Calculations on the (11-20) surface of NaYS2 [R-3m] (5.9 Å film) with PBE (remark: doubtful: it includes the strain energy of another functional's geometry) yield a surface formation energy of 0.91 J/m². With MACE-MPA-0 (machine-learned potential), we obtain for Ti$_2$YS$_4$I [P4/mmm, tetragonal] (remark: doubtful: it relaxed to a cell whose proportions differ from the given one's by over 8%) a shear modulus (VRH average) of 14.61 GPa, a Hill-averaged Young's modulus of 40.39 GPa, an elastic stiffness c11 of 82.35 GPa, an elastic stiffness c12 of 61.67 GPa, an elastic stiffness c13 of 33.42 GPa and an elastic stiffness c33 of 95.14 GPa. With HSE06@PBE, we obtain for a 2D slab of SbBiSeTe$_2$ [R3m, rhombohedral] (2 monolayers) a calculated E$_g$ (direct) of 0.733 eV. With PBE, we obtain for a molybdenum-for-zirconium substitution in PdFeZrSi$_2$ [I$\bar{4}$m2, tetragonal] (substituted fraction x = 1/5) a density of states N(E) averaged over approximately E$_F$ ± 0.4 eV of 0.640 states/eV per atom. Calculations on the (101) surface of Li2PdH4 [I4/mmm] (11.0 Å film) with PET-OMat-S (machine-learned potential) yield a surface formation energy of 0.25 J/m². With HSE03, we obtain for the (11-20) surface of ScGaAlN3 [P3m1] (9.7 Å film) an E$_{vac}$ − E$_{VBM}$ of 5.04 eV. Calculations on a (010)-oriented surface of SnPb$_2$Se$_2$Te [Imm2, orthorhombic] (t$_{film}$ = 9.3 Å) with PET-MAD-S 1.6 (machine-learned potential) yield a surface formation energy of 0.25 J/m². With rev-vdW-DF2, we obtain for a neutral native gallium interstitial in GaCCl [P$\bar{3}$m1, trigonal] (calculated in a cell of 24 atoms) a max. displacement of host atoms of 1.210 Å. With r2SCAN, we obtain for a (100)-oriented surface of AgYTe$_2$ [P$\bar{4}$2$_1$m, tetragonal] (t$_{film}$ = 10.4 Å) an E$_{vac}$ − E$_{VBM}$ of 5.44 eV. With MACE-MPA-0 (machine-learned potential), we obtain for a neutral tellurium monovacancy in GaLiTe$_2$ [P$\bar{4}$m2, tetragonal] (32-atom supercell, elemental reference states) a defect formation energy of 2.26 eV. With LAK, we obtain for SnAl$_3$ [I4/mmm, tetragonal] a density of states N(E) averaged over approximately E$_F$ ± 0.4 eV of 0.441 states/eV per atom. Calculations on a chromium-for-tungsten substitution in HfWO$_4$ [Cmmm, orthorhombic] (substituted fraction x = 1/4) with PBE yield a net spin magnetisation per cell of 2.655 Bohr magnetons and a largest on-site spin moment of 2.912 Bohr magnetons. Calculations on Cr$_3$WO$_8$ [Cmmm, orthorhombic] with PBEsol yield an a of 6.332 Å, a b of 6.469 Å and a lattice constant c of 5.851 Å. Calculations on a (0001)-oriented surface of α-quartz GeO$_2$ (t$_{film}$ = 7.7 Å) with PBE yield an electron affinity (EA) of 5.67 eV. Calculations on B substituting for C in HfWCN [P3m1] (1 in 9) with PBE yield a density of states N(E) averaged over approximately E$_F$ ± 0.4 eV of 0.403 states/eV per atom. With PBEsol, we obtain for a (110)-oriented surface of AlN [Fm$\bar{3}$m, cubic] (t$_{film}$ = 4.3 Å) an electron affinity (EA) of 4.39 eV. Measurements on AlN (wurtzite, P63mc) find an electron affinity of 1.9 eV (298 K). Calculations on a (010)-oriented surface of Ga$_3$Sb$_2$P [Imm2, orthorhombic] (t$_{film}$ = 18.7 Å) with PBEsol yield an E$_{vac}$ − E$_{VBM}$ of 4.51 eV. Calculations on the AlAs3GaIn2P(010) surface [Cm] (film 4.1 angstroms in thickness) with PBE0@PBE yield a calculated band gap of 3.01 eV. With r2SCAN+D3(BJ), we obtain for a 2D slab of Sn$_2$S$_3$Se [Cm, monoclinic] (1L) (remark: doubtful) an electron affinity (EA) of 5.12 eV. Calculations on a nitrogen-for-germanium substitution in GeSi$_5$ [P2/m, monoclinic] (substituted fraction x = 1/4) with PBEsol yield an energy of substitution of 0.77 eV. Calculations on P substituting for O (next to 4 Y) in LaYO3 [P-3m1] (1 in 18) with r2SCAN+D3(BJ)-ATM yield a net spin magnetisation per cell of 1 Bohr magnetons and a largest on-site spin moment of 0.389 Bohr magnetons. Calculations on HfZrPbCaO$_6$ [R3m, rhombohedral] with PBE yield a reciprocal of the direction-averaged inverse hole effective mass of 1.675 m₀. With PBE, we obtain for a neutral titanium monovacancy in Ti$_2$CN [R$\bar{3}$m, rhombohedral] (28-atom supercell, elemental reference states) (remark: doubtful: it includes the strain energy of another functional's geometry) a defect formation energy of 5.57 eV. Calculations on neutral hafnium on the titanium site (site 2 of 2) in NbTi$_2$HfN$_4$ [P3m1, trigonal] (calculated in a cell of 32 atoms) with PBE yield a density of states N(E) averaged over approximately E$_F$ ± 0.4 eV of 0.385 states/eV per atom. Calculations on a (010)-oriented surface of Pt$_3$Se$_2$Te$_4$ [Cm, monoclinic] (t$_{film}$ = 7.9 Å) with r2SCAN+SOC yield a workfunction of 4.90 eV. Calculations on a (010)-oriented surface of NiPd$_2$IrGe$_2$ [P2$_1$/m, monoclinic] (t$_{film}$ = 7.5 Å) with r2SCAN yield a density of states N(E) averaged over approximately E$_F$ ± 0.2 eV of 0.452 states/eV per atom. Calculations on GaCuS$_2$ [P4/mmm, tetragonal] with SevenNet-0 (machine-learned potential) yield a volume of 16.3 Å3/atom. In experiments on GaCuS2 (I-42d), the volume is 18.75 Å³/atom (diffraction). With rSCAN, we obtain for Al$_2$IrLi [Fm$\bar{3}$m, cubic] a density of states N(E) averaged over approximately E$_F$ ± 0.4 eV of 0.363 states/eV per atom. Calculations on a neutral tantalum monovacancy in a sheet of TaS$_2$ (calculated in a cell of 36 atoms) with r2SCAN yield a density of states N(E) averaged over approximately E$_F$ ± 0.4 eV of 0.366 states/eV per atom. Calculations on a (100)-oriented surface of Nb$_2$HfC$_3$ [C2/m, monoclinic] (t$_{film}$ = 4.8 Å) with PET-OMAD-S (machine-learned potential) yield a surface formation energy of 3.50 J/m². With PBE, we obtain for MnS [R$\bar{3}$m, rhombohedral] an a of 3.640 Å and a lattice constant c of 8.825 Å. With PBEsol, we obtain for N substituting for O (site 2 of 6) in Pb3ZrTi2O9 [Pmm2] (5.56% N) an a of 3.956 Å, a b of 11.90 Å, a lattice constant c of 4.246 Å, an average of the 2 shortest interatomic distances from the doping site of 2.081 Å and a ΔV$_{atom}$/V$_{atom}$ of 0.162 %.